DFT results

Compound, Symmetry, Case, Method, Remark, Result, experiment
orthorhombic Zn3CdSTe3, Pmm2, "neutral S on the Te site (S_Te) (next to 1 Cd and 3 Zn), 32-atom cell, from the pure elements", HSE06 hybrid DFT, doubtful: it includes the strain energy of another functional's geometry, formation energy -0.53 eV, -
orthorhombic Nb5Si3 (pentaniobium trisilicide), Fmmm, "Si-site Mg (Mg_Si) (9-fold site), 1 in 12", rMS-RPBEl, -, density of states within about 0.4 eV of the Fermi level 0.379 states/eV per atom, -
orthorhombic BiAgSF2(110) surface, Cmcm, 11.0 Å film, HSE06 hybrid DFT, -, electron affinity 2.94 eV, -
orthorhombic In2Pt8Ni3Fe3, Fmm2, -, r²SCAN+rVV10, -, density of states within about 0.4 eV of the Fermi level 0.546 states/eV per atom; spin polarisation near the Fermi level -46.10 %; largest spin moment on one atom 3.449 μB, -
ZnAg4Ca5, -, "slab model of the (101) surface, about 7 Å thick ({510} on the underlying cubic axes)", HSE06 hybrid DFT, -, density of states within about 0.2 eV of the Fermi level 0.462 states/eV per atom, -
WZrPdSe6, -, "neutral W on the Se site (W_Se) (site 3 of 6) in a sheet, 27-atom cell", r²SCAN+SOC, -, work function 5.29 eV, -
SrZnO2, Pna21, -, HSE06 hybrid DFT, -, calculated band gap 3.70 eV, "SrZnO2 (Pnma): band gap 3.95 eV (nanostructure, optical absorption edge)"
monoclinic Zn2CdO3(010) surface, Cc, 10.1 Å film, r2SCAN meta-GGA, -, ionization energy 5.70 eV, -
rhombohedral AlGa5InAs7, R3m, "neutral missing Ga atom (v_Ga) (site 2 of 5), 42-atom cell", r2SCAN meta-GGA, -, mean outward shift of the defect site's first shell of neighbours -0.145 Å; largest shift of a host atom 0.201 Å, -
hexagonal Al3In2PdY3(10-10) surface, P-62m, 18.5 Å film, HSE06 hybrid DFT, doubtful: it includes the strain energy of another functional's geometry, surface energy 1.24 J/m2, -
Ta2VC2Si, I4mm, "neutral Ta vacancy (5-fold site), 30-atom cell, from the pure elements", r2SCAN meta-GGA, -, formation energy 4.65 eV, -
L12 Rh3Ti, -, "Ti-site Re (Re_Ti), 1 in 8", r2SCAN meta-GGA, -, density of states within about 0.4 eV of the Fermi level 0.707 states/eV per atom, -